(001)-oriented Re₄Al₃ surface (I4/mmm) by DFT-r2SCAN -> surface energy σ 1.8 J/m^2
LiIn₂S₄ (Fd3̄m) by DFT-r2SCAN -> root-mean-square band velocity at E_F 1.91 10⁵ m/s, unscreened plasma frequency along a 1.52 eV, b-axis plasma energy ħω_p 1.52 eV, plasma frequency ω_p along c 1.52 eV
Ni₃PtZn₄ (P4/mmm) by phonons alone in r²SCAN, at 300 K -> electron mean free path λ at 300 K (r2SCAN) 28.3 nm
ScTaNb₄S₁₈ (Pm) by vdW-DF-cx -> calculated energy gap 0.0 eV
CsAgCuTaTe₄ (Ama2) by DFT-r2SCAN -> total magnetic moment per atom 0.0 μB per atom
CdGeAs2 (I-42d), temperature: 300, grain: 50 by Boltzmann equation in PET-MAD, on a structure that the potential relaxed and DFT didn't -> average phonon thermal conductivity at 300 K from Boltzmann transport with an ML potential 8.20 W/(m·K), κ_L along the highest-κ_L direction (BTE, MLIP, 300 K) 8.34 W/(m·K), κ_L along the lowest-κ direction at 300 K (MLIP, BTE) 8.14 W/(m·K), κ_L anisotropy (max/min) at 300 K from the phonon BTE with an ML potential 1.02, κ_L,avg (300 K, isotopically pure, BTE, MLIP) 8.31 W/(m·K), MLIP-predicted mean relative line width of the phonon modes at 300 K from the Peierls-Boltzmann equation 1.22 % [lab value: thermal conductivity 4 W/(m K) (polycrystal, 300 K)]
TlTaO₃F₂ (Cc) by r²SCAN, without spin-orbit coupling, over all directions -> CBM effective mass 0.70 m0
Ti₂SiO₅ (I4₁/amd) by DFT-r2SCAN -> incompressibility 186 GPa
Ag2NiV2O7 (C2/c) by r²SCAN+U -> incompressibility 64 GPa
Tl5SrTiVS8 (P21) by r²SCAN+rVV10 -> calculated energy gap 1.6 eV
Hg₂In₃ (I4/mmm) by DFT-r2SCAN -> total magnetic moment per atom 0.0 μB per atom
Sr₂LaBiAlO₄ (P4/nmm) by DFT-PBEsol -> cell volume per atom 18 Å³ per atom
ScGe (scandium monogermanide) (Cmcm) by DFT-r2SCAN -> shear modulus G 64 GPa, Young's modulus of elasticity 158 GPa
Ti₈Ta₅N₁₅ (P1̄) by DFT-r2SCAN -> incompressibility 285 GPa
TiTa₂O₆ (P4₂/mnm) by DFT-HSE06 -> calculated energy gap 0.7 eV
ZrMo₂N₄ (Pnnm) by DFT-r2SCAN -> cell volume per atom 11 Å³ per atom